DFT results

Q: What does HSE06 give for LaMoO4 [C2/c]?
A: The largest local moment is 0.45 μ_B, the spontaneous magnetization is 0.00 T and the ferromagnetic stabilization energy relative to the lowest competing magnetic order is -4 meV per magnetic atom.

Q: What does r2SCAN give for a (221)-oriented Al₅Ir₃ surface [No. 15]?
A: The workfunction is 4.51 eV.

Task: estimate the r2SCAN+rVV10 result for NiYSb [No. 216].
Answer: B_0 101 GPa

Task: estimate the r2SCAN+rVV10 result for NiSc₆Te₂ [No. 189].
Answer: total magnetic moment per atom 0.07 μB/atom

Q: What does PBEsol give for YLiGe [No. 189]?
A: The shear modulus is 49 GPa and the modulus of elasticity in tension is 118 GPa.

Task: estimate the BEEF-vdW result for Mg3Ir [P63/mmc].
Answer: atomic volume 19.1 Å³ per atom
As measured, it has a volume of 18.43 Å³/atom (diffraction).

Task: estimate the r2SCAN+rVV10 result for FeLiPO₄ [No. 62].
Answer: total magnetic moment per atom 0.00 μB/atom
Measurements on it find a saturation moment per atom of 0.6286 μB (orthorhombic olivine, single crystal, in a saturating field, 5 K, pulsed-field magnetization).

Task: estimate the G0W0 from r2SCAN, with the vacuum from r2SCAN result for a (3-2-12)-oriented Sr₆CdZrB₆O₁₈ surface [No. 148].
Answer: electron affinity χ at the G_0W_0 level 0.92 eV and E_vac − E_VBM (G0W0, lowest-energy surface) 7.93 eV